Simulation summary

GGA-PBE gives ordered Sn0.125Si0.375Ge0.5 (Amm2) (-3% (001) biaxial strain) a mean atomic volume of 23 Å³/atom.
HSE predicts that ZnMgGe2O6 (R3) (lattice parameters set to MgZnSn2O6 values) has a computed bandgap of 3.6 eV.
GGA-PBEsol predicts that SnGe2Te3 (P-3m1) (under uniaxial strain of +3% in the [11-20] direction) has a mean atomic volume of 28 Å³/atom.
rev-vdW-DF2 gives Mo2Sn2SSe7 (P3m1) (+1.6% (11-20) biaxial strain) an a of 3.507 Å, a length of lattice vector c of 26.42 Å, a crystallographic density D_x of 6.053 g/cc, a mean NN distance of 2.642 Å, a min. Mo–1NN distance of 2.478 Å and a longest Mo bond length in the first coordination shell of 2.609 Å.
GGA-PBEsol gives ordered Mg0.25Zn0.75O (P-4m2) (under uniaxial strain of +1.5% in the [110] direction) (remark: without LO-TO splitting) a maximum zone-center phonon frequency (no LO-TO splitting) of 588 1/cm.
optB88-vdW gives rock-salt columbium carbide (Fm-3m) (at 4.5 GPa) a D(E) averaged from about 0.2 eV below to about 0.2 eV above E_F of 0.375 states/eV per atom and a mean Fermi velocity ⟨v_F⟩ of 7.892 10⁵ m/s.
GGA-PBE predicts that HgZn2Se3 (Immm) (remark: doubtful: it includes the strain energy of another functional's geometry) has a ΔH_f of -0.2 eV atom⁻¹.
PBE+D3(BJ) gives ZrSnS3Se (P3m1) an a of 3.678 Å, a length of lattice vector c of 11.78 Å, a crystallographic density D_x of 4.634 g/cc, a mean NN distance of 2.590 Å, a min. Sn–1NN distance of 2.584 Å and a longest Sn bond length in the first coordination shell of 2.586 Å.
GGA-PBE predicts that HfPbS3 (Pnma) (under uniaxial strain of -1% in the [010] direction) has an a of 9.343 Å, a cell length b of 3.750 Å, a length of lattice vector c of 14.21 Å, a crystallographic density D_x of 6.429 g/cc, a mean NN distance of 2.580 Å and a min. S–1NN distance of 2.516 Å. Experiment gives HfPbS3 (Pnma) a = 8.988, b = 3.739, c = 13.924 Å (diffraction, on the paper's own axes). Experiment gives unstrained HfPbS3 (orthorhombic, Pnma) a density of 6.84 g/cm³ (X-ray density).
PET-MAD-S 1.6 (machine-learned potential) gives Pb7C3Ge4 (R3m) a lowest ω_opt(Γ) (< 0 if imaginary) of 18.73 1/cm.
r²SCAN gives TaBiSr2O6 (Pmm2) (lattice parameters set to Ba2BiTaO6 values) (remark: doubtful) a reciprocal of the direction-averaged inverse hole effective mass of 1.112 m₀.
PET-OMAD-S (machine-learned potential) gives TaHfC2 (P4/mmm) (at 15 GPa) a mean atomic volume of 11 Å³/atom.
GGA-PBEsol predicts that ordered Ga0.5Al0.5Sb (P2/m) has a ΔH_f of 0.0 eV atom⁻¹.
DFT-LDA predicts that iron monosilicide (FeSi) (P63/mmc) (relaxed from the NiAs structure type) (remark: doubtful) has a largest on-site spin moment of 0.081 Bohr magnetons.
rev-vdW-DF2 predicts that AlB3N2As2 (Pmm2) (at 2 GPa) has a m_e* of 0.45 m₀.
GGA-PBEsol predicts that Zn3Cd2MgO6 (Cm) (under uniaxial strain of +3% in the [001] direction) has a computed bandgap of 0.4 eV.
rev-vdW-DF2 predicts that SnHgSb2Te5 (P3m1) has a crystallographic density D_x of 7.047 g/cc, a mean NN distance of 3.075 Å, an a of 4.402 Å, a length of lattice vector c of 16.86 Å and a Sn-site bond length averaged over the 6 nearest neighbours of 3.143 Å.
DFT-LDA gives HgCaOS (P63mc) a mean atomic volume of 19 Å³/atom.
GGA-PBEsol gives NiCo6Ru (Pm) a ΔH_f of 0.1 eV atom⁻¹.
GGA-PBEsol predicts that Co3PdSi4 (R3) (+1.5% uniaxial strain along [0001]) has a D(E) averaged from about 0.2 eV below to about 0.2 eV above E_F of 0.441 states/eV per atom.
GGA-PBE gives Nb3V3As2 (R32) (+1.6% uniaxial strain along [11-20], other dimensions held) a mean NN distance of 2.549 Å, a min. As–1NN distance of 2.726 Å and a longest As bond length in the first coordination shell of 2.830 Å.
HSE predicts that a two-dimensional structure of MnClI (remark: not the ground state; doubtful) has an ionization potential of 6.1 eV.
GGA-PBE predicts that Hf3P2Se2S (Amm2) (at 4.5 GPa) has a mean atomic volume of 19 Å³/atom.
MACE-MPA-0 (machine-learned potential) predicts that Zr2Lu2O7 pyrochlore has a longitudinal sound speed in the polycrystalline material of 6.137 km/s, an aggregate shear-wave velocity V_S of 3.409 km/s and a Debye temperature derived from elastic moduli of 481.0 K.
GGA-PBEsol gives CdTe (I-4m2) (remark: doubtful) a mean NN distance of 2.947 Å.
PET-MAD-S 1.6 (machine-learned potential) gives MnP-type zirconium monotelluride a mean atomic volume of 25 Å³/atom. Experimentally, it has a volume of 24.20 Å³/atom (293 K, diffraction).
PET-OMAD-S (machine-learned potential) predicts that AlGa4P3As2 (Cm) has a mean atomic volume of 21 Å³/atom.
PET-OMat-S (machine-learned potential) predicts that AlSc4BN6 (P3m1) has a ΔH_f of -1.3 eV atom⁻¹.
CHGNet 0.3.0 (machine-learned potential) gives CaSnO3 (R3m) a mean atomic volume of 14 Å³/atom. When CaSnO3 (Pm-3m) is measured, the volume is 10.97 Å³/atom (diffraction).
MS2 predicts that rock-salt germanium(II) telluride has a mean atomic volume of 25 Å³/atom. As measured, it has a volume of 27.16 Å³/atom (diffraction).
HSE03 predicts that CuAu-ordered GaP0.5As0.5 (lattice parameters set to Al2PAs values) has a computed minimum direct band gap of 1.740 eV. In the lab, GaP0.5As0.5 (alloy, F-43m) shows a smallest direct gap of 2.04 eV (polycrystal, 1e+17 carriers per cm³, 300 K, electroreflectance).
PBE+D2 predicts that AlFeCo2 (Cmmm) has a largest on-site spin moment of 2.766 Bohr magnetons. When CoFe0.5Al0.5 (Pm-3m) is measured, the ordered moment is 2.68 μB (film, 10 nm, for Fe, 300 K, XMCD sum rules).